Task: estimate the optB88-vdW result for Pd8Al [I4/mmm].
Answer: electronic density of states near the Fermi level (within about 0.2 eV) 1.074 states/eV per atom

Task: estimate the PBEsol result for pseudowollastonite-type SrSiO$_{3}$ (remark: doubtful).
Answer: orientationally averaged effective hole mass (harmonic average) 3.854 m_e

Q: What does r2SCAN give for CsTaI$_{3}$ [P6$_{3}$/mmc] (remark: doubtful: the k-mesh, or the interpolation on it, may be too coarse)?
A: The electronic density of states near the Fermi level (within about 0.2 eV) is 0.335 states/eV per atom.

Q: What does PBEsol give for VPtGe [P21/m]?
A: The electronic density of states near the Fermi level (within about 0.2 eV) is 0.520 states/eV per atom, the Hill shear modulus is 78.24 GPa, the E$_{Hill}$ is 208.3 GPa, the isotropic Poisson ratio (VRH) is 0.331, the isotropic aggregate V$_{P}$ is 5.004 km/s and the aggregate shear-wave velocity V$_{S}$ is 2.513 km/s.

Task: estimate the PET-OMAD-S (machine-learned potential) result for ordered Cu$_{2}$SiSe$_{0.5}$S$_{0.5}$Te$_{2}$ [Cm].
Answer: bulk modulus 64 GPa

Q: What does HISS+SOC give for AtBr$_{2}$F [Cmc2$_{1}$]?
A: The calculated E$_{gap}$ is 2.81 eV.

Task: estimate the PBEsol+DMFT result for TiCo$_{7}$ [P$\bar{6}$m2] (+1.5% (0001) biaxial strain).
Answer: largest screened d-shell local moment in the paramagnetic phase 0.548 Bohr magnetons, highest instantaneous on-site magnetic moment of the d electrons 1.617 Bohr magnetons and quasiparticle mass renormalization 1.777

Q: What does PBEsol give for ReAu$_{3}$Cu [C2/c] (-3% (100) biaxial strain)?
A: The mean NN distance is 2.674 Å.

Task: estimate the PBEsol result for Ag$_{2}$CuAl$_{4}$ [R3m] (-3% (0001) biaxial strain).
Answer: atomic volume 14.9 A^3/atom

Q: What does LDA give for SrGaAlSe4 [P4/nbm]?
A: The calculated E$_{gap}$ is 1.67 eV.

Task: estimate the r2SCAN result for Nb$_{3}$Al [P4/mmm].
Answer: electronic density of states near the Fermi level (within about 0.2 eV) 0.639 states/eV per atom

Task: estimate the optB88-vdW result for AlAsSiS [P3m1] (+1% biaxial strain in the (0001) plane).
Answer: m$_{e}$* 0.57 m_e

Q: What does PBEsol+SOC give for HfNbAg [I4mm] (fixed HfZrAg cell)?
A: The electronic density of states near the Fermi level (within about 0.2 eV) is 1.441 states/eV per atom.

Q: What does HISS+SOC give for PbTaNO2 [P4mm]?
A: The atomic volume is 13.5 A^3/atom.

Q: What does LDA give for NaFeF$_{3}$ [Cmcm] (+1% [010] uniaxial strain)?
A: The net spin moment is 0.80 Bohr magnetons per atom.

Measurements on Fe0.5Ni0.5 (alloy, Fm-3m) find an ordered moment of 2.54 μB (single crystal, for Fe, 300 K, disordered, neutron scattering).
Task: estimate the r2SCAN result for L10 FeNi.
Answer: electronic density of states near the Fermi level (within about 0.2 eV) 0.602 states/eV per atom, average v$_{F}$ 5.211 10⁵ m/s, spin polarization ratio near the Fermi energy -55.85 % and largest local spin magnetic moment μ$_{spin}$ 2.899 Bohr magnetons

Q: What does r2SCAN give for Ni3Sn-type Ni$_{3}$In (at 12 gigapascals)?
A: The electronic density of states near the Fermi level (within about 0.2 eV) is 0.815 states/eV per atom, the spin polarization ratio near the Fermi energy is -63.62 % and the largest local spin magnetic moment μ$_{spin}$ is 0.307 Bohr magnetons.

Q: What does LDA give for C$_{6}$HF$_{5}$O [Cc] (-2% [100] uniaxial strain)?
A: The strain energy is 0.278 meV/atom and the applied uniaxial stress (σ > 0 for tension) is -0.361 GPa.

In experiments on Te (P3221), the volume is 33.77 Å³/atom (diffraction).
Q: What does r2SCAN+D3(BJ) give for Te [Pnnm]?
A: The atomic volume is 39.8 A^3/atom.

Q: What does LDA give for CH$_{7}$Ga$_{3}$O [P$\bar{1}$] (remark: doubtful)?
A: The orientationally averaged effective hole mass (harmonic average) is 0.773 m_e.

Q: What does r2SCAN give for Sc$_{2}$InS [R$\bar{3}$m] (+3% [1$\bar{1}$00] uniaxial strain)?
A: The average strain perpendicular to the loading direction is -0.818 %.

Task: estimate the SCAN result for Mg3RuPd2Pb3 [P-62m].
Answer: electronic density of states near the Fermi level (within about 0.2 eV) 0.439 states/eV per atom

Task: estimate the HISS result for C$_{2}$F$_{3}$N [Cmc2$_{1}$] (at 3 gigapascals).
Answer: calculated direct gap E$_{g}$,dir 9.594 eV and orientationally averaged effective hole mass (harmonic average) 4.736 m_e

Task: estimate the LDA result for Sr2ZrO2Se2 [I4/mmm].
Answer: wavenumber of the lowest-lying optical phonon at the Brillouin zone centre (negative if imaginary) 77.33 cm^-1, ⟨ε$_{∞}$⟩ 6.625 and static refractive index n(0) averaged over directions 2.574

Task: estimate the WC+SOC result for ordered MgS$_{0.25}$Se$_{0.75}$ [Pmm2].
Answer: m$_{e}$* 0.20 m_e

Q: What does r2SCAN give for ordered BaSe$_{0.5}$Te$_{0.5}$ [P4/nmm]?
A: The calculated E$_{gap}$ is 1.93 eV.

Q: What does r2SCAN give for TiNbNi$_{2}$Cu [Ama2]?
A: The calculated E$_{gap}$ is 0.00 eV.

Q: What does r2SCAN give for Tl3CdBi [P21/m] (remark: doubtful: it includes the strain energy of another functional's geometry)?
A: The formation enthalpy is 0.04 eV/atom.

Q: What does r2SCAN give for FeNiF$_{6}$ [R$\bar{3}$] (at 2 gigapascals)?
A: The net spin moment is 0.75 Bohr magnetons per atom.

Experiment gives TaSe2 (3R, R3m) at ambient pressure a = 3.437 Å and a density of 8.6 g/cm³.
Q: What does r2SCAN+D3(BJ) give for TaSe$_{2}$ [R3m] (at 6 gigapascals)?
A: The lattice parameter along the a axis is 3.382 Å, the cell length c is 18.15 Å, the ρ$_{calc}$ is 9.394 g/cc and the mean NN distance is 2.563 Å.

Q: What does r2SCAN give for HfPd$_{6}$Ag [Cmmm] (Cmmm-ordered)?
A: The electronic density of states near the Fermi level (within about 0.4 eV) is 0.768 states/eV per atom and the ΔE vs. P4/mmm order is 27.87 meV/atom.

Task: estimate the DD-PBE0 result for YZrNO$_{2}$ [I2$_{1}$2$_{1}$2$_{1}$].
Answer: calculated E$_{gap}$ 3.48 eV